Simulation summary

r2SCAN meta-GGA gives Sr2ZnNBi (P21/m) a calculated electronic band gap of 0.51 eV.
PET-OMat-S (machine-learned potential) gives In₃Al₂N₃P₂ (No. 160) a GH of 36.22 GPa, an isotropic Young's modulus in the Voigt–Reuss–Hill (VRH) scheme of 96.32 GPa, an elastic tensor component C11 of 139.9 GPa, an elastic tensor component C12 of 66.70 GPa, an elastic tensor component C13 of 59.09 GPa and an elastic tensor component C33 of 207.9 GPa.
HSE06 hybrid DFT predicts that LiLuNiSn (F-43m) has a calculated electronic band gap of 0.51 eV.
r2SCAN meta-GGA predicts that In₂Ga₂AlN₅ (No. 44) has a me* of 0.14 mₑ.
GGA-PBEsol gives stannite Cu₂CdSnS₄ (uniaxial [100] strain of +3.6%) a cell volume per atom of 20.8 A^3/atom.
GGA-PBEsol gives MgZnSSe (No. 25) (under biaxial strain of +2% in the (001) plane) a cell volume per atom of 22.7 A^3/atom.
PET-MAD-S 1.6 (machine-learned potential) predicts that InGaB2Sb4 (Amm2) (remark: without LO-TO splitting) has a highest optical phonon frequency at Γ of 524 cm⁻¹.
HSE06 hybrid DFT predicts that Sr₃STe₂ (No. 139) has a calculated electronic band gap of 2.41 eV.
PET-MAD-S 1.6 (machine-learned potential) predicts that Co₂RhNi₃Mg₆ (No. 71) (under biaxial strain of +1% in the (001) plane) has an E(ε) − E(0) of 1.794 meV per atom and a mean in-plane stress σ∥ (positive = tensile) of 2.051 GPa.
rev-vdW-DF2 gives V₂InN (No. 194) a cell volume per atom of 13.1 A^3/atom.
r2SCAN meta-GGA gives TlCu₃O₂ (No. 3) (remark: without LO-TO splitting) a highest optical phonon frequency at Γ of 732 cm⁻¹.
As measured, unstrained BaTiO3 (R3m) has a highest zone-centre phonon of 522 cm⁻¹ (single crystal, Raman scattering). r2SCAN meta-GGA gives rhombohedral BaTiO3 (R3m) (+0.8% biaxial strain in the (11-20) plane) (remark: without LO-TO splitting) a highest optical phonon frequency at Γ of 551 cm⁻¹.
r2SCAN meta-GGA gives Pb₇Sn₃ (No. 12) (under biaxial strain of -2% in the (001) plane) a cell volume per atom of 29.7 A^3/atom.
AM05 predicts that Li₂AgSn (No. 216) has a near-Fermi-level density of states (DOS, window half-width ≈ 0.2 eV) of 0.259 states/eV per atom, a mean Fermi speed of 10.37 10⁵ m/s, an orientationally averaged unscreened plasma frequency of 6.584 eV and a direction-averaged resistivity scaling figure of merit (ρ0λ) of 11.96 10⁻¹⁶ Ω m².
r2SCAN meta-GGA predicts that Mg4CuAg3Sb4 (P-43m) has a cell volume per atom of 22.1 A^3/atom.
DFT-LDA gives Li5NBr2 (Immm) a cell volume per atom of 16.1 A^3/atom.
HSE06+D3 gives ZrCl4 (I-42m) (at 4 GPa) a calculated electronic band gap of 5.30 eV.
TM predicts that MgIrP (No. 187) has a calculated electronic band gap of 0.00 eV.
r2SCAN meta-GGA predicts that Ta3RuCd2 (P4/mmm) has a min. optical phonon freq. at Γ (imag. as negative) of 57.67 cm⁻¹.
DD-r2SCANH predicts that LiTeO₃F (No. 12) has a calculated electronic band gap of 6.49 eV.
r2SCAN meta-GGA gives WCu2 (I4/mmm) (on the lattice of TaCu2) a near-Fermi-level density of states (DOS, window half-width ≈ 0.2 eV) of 0.525 states/eV per atom and a mean Fermi speed of 5.628 10⁵ m/s.
GGA-PBEsol predicts that Mg3Zn2O5 (C2/m) (-0.75% biaxial strain in the (010) plane) has a calculated direct band gap of 2.960 eV.
r2SCAN meta-GGA predicts that BaNiPF (No. 129) (under biaxial strain of -1.6% in the (001) plane) has a near-Fermi-level density of states (DOS, window half-width ≈ 0.2 eV) of 0.389 states/eV per atom, an E(ε) − E(0) of 2.920 meV per atom and a mean in-plane stress σ∥ (positive = tensile) of -1.803 GPa.
r2SCAN meta-GGA gives CdGa4As4Te (R3m) (remark: without LO-TO splitting) a highest optical phonon frequency at Γ of 264 cm⁻¹.